DFT results

formula & space group & functional & sound velocity, longitudinal [km s⁻¹] & transverse sound velocity [km s⁻¹] & θ$_{D}$ [K] & lab value \\
\hline
pyrite iron(II) disulfide & Pa$\bar{3}$, No. 205 & GGA-PBEsol & 8.57 & 5.39 & 754 & longitudinal speed of sound 8.1 km/s (pyrite, isotropic polycrystalline average), transverse speed of sound 5.45 km/s (pyrite), Debye temperature 645 K (pyrite, calorimetric) \\
B2 HfRh & - & revPBE+D3 & 4.04 & 1.35 & 159 & HfRh (phase not stated): Debye temperature 270 K (calorimetric, annealed 3 h at 1600 C) \\
Ni2ZrSn & Fm-3m & rev-vdW-DF2 & 4.99 & 2.34 & 311 & Debye temperature 318 K (Heusler) \\
Ca1 Mn2 O4 & Pbcm, No. 57 & MS2 & 6.83 & 3.97 & 588 & - \\
Ba1 Fe2 Se3 & Pnma, No. 62 & revPBE & 2.76 & 1.48 & 159 & Debye temperature 183 K (polycrystal, calorimetric, T^3 term of a T^3 + T^5 fit to low-temperature heat capacity) \\
rock-salt NaF & Fm-3m & GGA-PBE & 5.60 & 3.32 & 465 & longitudinal speed of sound 5.66 km/s (cubic, single crystal, 298 K), transverse speed of sound 3.33 km/s (isotropic speed), Debye temperature 491 K \\
rock-salt niobium monocarbide & - & r2SCAN+rVV10 & 8.84 & 5.29 & 775 & Debye temperature 790 K (calorimetric, T³ term of the low-temperature heat capacity) \\
spinel LiTi$_{2}$O$_{4}$ & - & rVV10 & 7.78 & 4.29 & 640 & Debye temperature 700 K (normal spinel, ceramic, 0 K, calorimetric, heat-pulse calorimetry) \\
B2 cesium iodide & - & BLYP & 1.81 & 0.959 & 78.8 & longitudinal speed of sound 2.212 km/s (CsCl structure, polycrystal, derived from elastic constants and density, VRH average), transverse speed of sound 1.267 km/s (CsCl structure, polycrystal, derived from elastic constants and density, VRH average), Debye temperature 127 K (CsCl type, 298 K) \\
full-Heusler Ni2HfSn & Fm-3m & optB88-vdW & 4.39 & 2.03 & 268 & Debye temperature 280 K (Heusler) \\
galena (lead(II) sulfide) & - & rev-vdW-DF2 & 3.63 & 2.06 & 220 & longitudinal speed of sound 3460 m/s (NaCl type), transverse speed of sound 1910 m/s (NaCl type), Debye temperature 228 K \\
fluorite calcium fluoride & - & LAK & 6.95 & 3.77 & 524 & longitudinal speed of sound 6800 m/s, transverse speed of sound 3.664 km/s (fluorite, 298 K, Hill average of single-crystal constants, pulse ultrasonic), Debye temperature 475 K (calorimetric) \\